DFT results

Within PW91, a L12 PdCu3(111) slab (d_slab = 6.4 Å) is found to have a theoretical band gap of 0.00 eV. In experiments on bulk PdCu3 (Fm-3m), the band gap is 0 eV (a metal, no gap). A (100) film of intermetallic TaW (≈8 Å thick, Ta → Mo substitution at the outermost Ta sites) was studied in PBE, where its theoretical band gap equals 0.00 eV. Within LDA, a rutile-type SiO2(110) slab (d_slab = 14.8 Å) is found to have a theoretical band gap of 3.91 eV. Experimentally, bulk SiO2 (P42/mnm) has an optical gap of 8.75 eV (single crystal, 290 K, optical absorption threshold). Within HSE03, an ordered Sc0.5Ga0.5N(11-20) slab in P3m1 (d_slab = 8.4 Å) is found to have a theoretical band gap of 2.60 eV.